r²SCAN gives the Ta-Nb-Ir compound TaNbIr (No. 107) a volume of 16.8 Å³ per atom.
r2SCAN+rVV10 gives the Mg-In compound Mg3In4 (No. 148) a volume of 23.2 Å³ per atom.
r2SCAN+rVV10 predicts that α-CuGaO2 has a volume of 10.8 Å³ per atom. When CuGaO2 (R-3m) is measured, the volume is 11.32 Å³/atom (diffraction).
r2SCAN+rVV10 gives SrTh13RuS13 (Cmcm) a volume of 23.4 Å³ per atom.
r²SCAN gives CsTi24O6N21 (No. 12) a volume of 10.9 Å³ per atom.
r²SCAN predicts that the Ru-Ir-Ga compound RuIrGa3 (No. 107) has a volume of 13.9 Å³ per atom.
r²SCAN gives nickel zinc germanide (NiZnGe) (No. 194) a volume of 13.5 Å³ per atom.
r2SCAN+rVV10 gives Bi3Cu4O4S4 (I4/mmm) a volume of 16.5 Å³ per atom.
r²SCAN predicts that strontium magnesium germanide (SrMgGe) (No. 129) has a volume of 26.2 Å³ per atom.
HSE06 gives ZnBeGaPN4 (No. 7) a volume of 9.5 Å³ per atom.
r²SCAN gives strontium gold arsenide (Sr2AuAs) (No. 141) (NSP calculation) a volume of 32.5 Å³ per atom.
r²SCAN gives cadmium hafnium oxide (CdHfO3) (No. 148) a volume of 13.1 Å³ per atom.
r²SCAN gives LaAlBr6 (C2/c) a volume of 43.3 Å³ per atom.
r²SCAN predicts that Li7Zn4InSi4S16 (P2) has a volume of 20.3 Å³ per atom.
r2SCAN+rVV10 gives sodium strontium bismuth selenide (NaSrBi2Se4) (No. 119) a volume of 27.9 Å³ per atom.
HSE06 predicts that YScO3 (Ibca) has a volume of 13.3 Å³ per atom.